DFT results

Formula  Symmetry  System  experiment  Functional  Result
B1 rubidium bromide  -  -  Poisson's ratio = 0.298 (rock salt, single crystal, 295 K, Hill average of single-crystal constants, ultrasonic pulse), longitudinal speed of sound = 2.58 km/s (B1, polycrystal), transverse speed of sound = 1.4 km/s (at 298 K), Debye temperature = 131 K (calorimetric, low-temperature limit)  DFT-PBEsol  Hill-averaged Poisson ratio 0.286; v_L (polycrystal) 2.602 km s⁻¹; transverse elastic wave velocity in the polycrystal 1.423 km s⁻¹; Debye temperature from elastic wave velocities 138.1 K
NaNCO  R3m, rhombohedral  +1.5% isotropic strain within the (0001) plane  unstrained NaNCO (R3m): volume = 13.93 Å³/atom (diffraction)  MACE-MPA-0 (machine-learned potential)  V/N 15.4 Å^3/atom